{"formula": "cubic Li2MgCl4", "sg": "Fd-3m", "xc": "r²SCAN+rVV10, at 300 K with vibrations", "equilibrium volume at 300 K (r2SCAN + phonons) [A^3/atom]": 20.71}
{"formula": "tetragonal DyPaO4", "sg": "I41/amd", "xc": "r²SCAN, at 300 K with vibrations", "equilibrium volume at 300 K (r2SCAN + phonons) [A^3/atom]": 12.97}
{"formula": "CsScTe2", "sg": "R-3m", "xc": "r²SCAN+rVV10, at 300 K with vibrations", "equilibrium volume at 300 K (r2SCAN + phonons) [A^3/atom]": 35.95}
{"formula": "tetragonal ScWMo2", "sg": "P4/nmm", "xc": "r²SCAN, at 300 K with vibrations", "equilibrium volume at 300 K (r2SCAN + phonons) [A^3/atom]": 17.67}
{"formula": "trigonal LiCuAl", "sg": "P3m1", "xc": "r²SCAN, at 300 K with vibrations", "equilibrium volume at 300 K (r2SCAN + phonons) [A^3/atom]": 13.37}
{"formula": "normal spinel Mg2TiO4", "xc": "r²SCAN, at 300 K with vibrations", "equilibrium volume at 300 K (r2SCAN + phonons) [A^3/atom]": 10.63}
{"formula": "rhombohedral CsB4O6", "sg": "R-3", "xc": "r²SCAN, at 300 K with vibrations", "equilibrium volume at 300 K (r2SCAN + phonons) [A^3/atom]": 13.30}
{"formula": "tetragonal Li3NbO4", "sg": "I-42m", "xc": "r²SCAN, at 300 K with vibrations", "equilibrium volume at 300 K (r2SCAN + phonons) [A^3/atom]": 11.59, "experiment": "Li3NbO4 (C2/m): volume = 9.39 Å³/atom (20 K, diffraction)"}
{"formula": "monoclinic BaRh2Sb2", "sg": "C2/c", "xc": "r²SCAN+rVV10, at 300 K with vibrations", "equilibrium volume at 300 K (r2SCAN + phonons) [A^3/atom]": 24.84}
{"formula": "hexagonal Li2BeMo2Si3N8", "sg": "P63/mmc", "xc": "r²SCAN+rVV10, at 300 K with vibrations", "equilibrium volume at 300 K (r2SCAN + phonons) [A^3/atom]": 9.21}
{"formula": "tetragonal BeGaAlGeN4", "sg": "I-4", "xc": "r²SCAN, at 300 K with vibrations", "equilibrium volume at 300 K (r2SCAN + phonons) [A^3/atom]": 10.14}
{"formula": "triclinic Ag3AuIn2(SO4)6", "sg": "P-1", "xc": "r²SCAN, at 300 K with vibrations", "equilibrium volume at 300 K (r2SCAN + phonons) [A^3/atom]": 13.75}